We ran LDA on Ge$_\text{Si}$ in Zn$_2$SnSiN$_4$ (No. 31) (on 1 of 4 sublattice sites) and found that its computed widest gap near the Fermi level is 1.266 eV and its computed gap between filled and empty levels is 1.266 eV.

We ran HSE12s on AgCd$_2$AlO$_4$ (100) (No. 121) (12.6 Å thick film) (remark: doubtful: this k-mesh is coarse for a metal) and found that its ionization energy is 7.69 eV.

We ran mTASK on a sheet of WReSe$_4$ (No. 59) (3-layer-thick film) and found that its work function is 3.88 eV.

When CsCoF$_3$ (11-20) (No. 194) (9.3 Å thick film) is calculated with r2SCAN, the ionization energy is 4.15 eV.

We ran HSE06 on Ti$_3$Mo$_3$Al$_2$ (10-10) (No. 155) (10.2 Å thick film) (remark: doubtful: it includes the strain energy of another functional's geometry) and found that its surface energy is 2.37 J/m2.

When the (10-11) surface of Sn3As2S6 (P-3) (13.2 Å film) is calculated with r2SCAN, the ionization energy is 4.81 eV.

We ran LDA on SrPdCuAsSb (No. 67) and found that its density of states within about 0.4 eV of the Fermi level is 0.433 states/eV per atom.

We ran PBEsol on a (11-20) film of RuCu (about 8 Å thick, with cobalt in place of the outermost ruthenium) and found that its density of states within about 0.2 eV of the Fermi level is 1.294 states/eV per atom, its spin polarisation near the Fermi level is -8.13 % and its largest spin moment on one atom is 1.576 μB.

When Y$_3$SnGe$_3$ (No. 63) is calculated with PBEsol, the volume is 22.4 Å³/atom.

We ran HISS on Pt$_\text{Pd}$ (site 2 of 5) in HfPd$_{12}$In$_3$ (No. 123) (on 1 of 24 sublattice sites) and found that its density of states within about 0.4 eV of the Fermi level is 0.319 states/eV per atom.

When YSc2Al3N6 (P-3m1) is calculated with HSE06, the computed widest gap near the Fermi level is 0.971 eV and the computed gap between filled and empty levels is 0.971 eV.

We ran r²SCAN+D3(BJ) on ScInS3 (P21/m) and found that its energy of formation is -1.50 eV/atom.

We ran r2SCAN on Si substituting for In (next to 4 P) in In4NP3 (Amm2) (1 in 16) and found that its substitution energy is -0.69 eV.

When Mg$_4$Ti$_2$SiGeN$_8$ (No. 6) is calculated with AM05, the hole mass (harmonic mean over directions) is 1.500 m_e.

We ran HSE06 on neutral H$_\text{i}$ in BaTiO$_3$ (No. 12) (calculated in a cell of 30 atoms) (remark: doubtful: the cell isn't fully relaxed) and found that its computed widest gap near the Fermi level is 3.582 eV, its computed gap between filled and empty levels is 1.944 eV, its net spin moment of the cell is 1 μB and its largest spin moment on one atom is 0.661 μB. As measured, undoped BaTiO3 (tetragonal, P4mm) has a band gap of 3.2 eV.

When ZrW$_4$Mo$_5$ (110) (No. 123) (8.9 Å thick film) is calculated with r2SCAN, the mean distance to the nearest neighbour is 2.661 Å, the distance between the film's outermost nuclei is 7.053 Å and the shortest distance between two atoms is 2.612 Å.

We ran mBEEF on V$_5$Cr (No. 65) and found that its density of states within about 0.4 eV of the Fermi level is 1.347 states/eV per atom.

We ran PBEsol on CaSn$_3$GeO$_9$ (No. 5) (remark: doubtful) and found that its hole mass (harmonic mean over directions) is 4.325 m_e.

We ran r2SCAN on intermetallic IrRuRh3Pt2 (No. 8) and found that its energy of formation is -0.01 eV/atom.

When V$_2$Fe$_3$Al (No. 123) is calculated with PBEsol+DMFT, the largest lasting moment of a d shell in the paramagnet is 0.697 μB, the largest instantaneous moment of a d shell is 1.829 μB and the mass enhancement of the quasiparticles is 1.676.

We ran HSE06 on Hf$_2$N (No. 58) and found that its computed band gap is 0.00 eV.

We ran r2SCAN on the (001) surface of TlFeBr4 (Pnna) (5.1 Å film) (remark: not the ground state) and found that its net moment is 0.83 μB/atom.

When cubic BaF$_2$ (110) (No. 225) (10.9 Å thick film) is calculated with r²SCAN+rVV10, the computed smallest direct gap is 6.297 eV. Experiment gives bulk BaF2 (Fm-3m) a smallest direct gap of 11.0 eV (far-UV reflectance).

We ran r2SCAN on Ti5O (C2/c) and found that its lattice constant a is 9.902 Å, its lattice constant b is 5.101 Å and its lattice constant c is 7.577 Å.

We ran r2SCAN on AuSnSb (P213) and found that its density of states within about 0.4 eV of the Fermi level is 0.338 states/eV per atom.

When LiScAuAl (110) (No. 216) (6.8 Å thick film) is calculated with PBEsol, the work function is 3.34 eV.

When O$_\text{F}$ in a sheet of CuF$_3$ (on 1 of 24 sublattice sites) is calculated with HSE06 (remark: doubtful), the electron affinity is 7.95 eV.

When Y substituting for La in CaLaFe2O6 (Pmn21) (1 in 4) is calculated with BEEF-vdW, the density of states within about 0.4 eV of the Fermi level is 0.514 states/eV per atom, the spin polarisation near the Fermi level is -56.50 %, the net spin moment of the cell is 26.88 μB and the largest spin moment on one atom is 2.929 μB.

When Zn$_6$S$_2$TeSe$_3$ (No. 1) is calculated with HSE06, the energy of mixing from Zn3SSe2 and Zn3STe2 in the Cc structure is 8.385 meV/atom.

We ran HSE06 on Bi2SSe2 (C2/m) and found that its computed widest gap near the Fermi level is 1.015 eV and its computed gap between filled and empty levels is 1.015 eV.

We ran SevenNet-0 (machine-learned potential) on neutral Cd$_\text{i}$ in Mg$_2$CdZnSe$_4$ (No. 8) (pure-element reservoirs, 32-atom supercell) and found that its defect formation energy is 1.65 eV.

When Pt2B (P63/mmc) is calculated with LAK, the density of states within about 0.4 eV of the Fermi level is 0.461 states/eV per atom.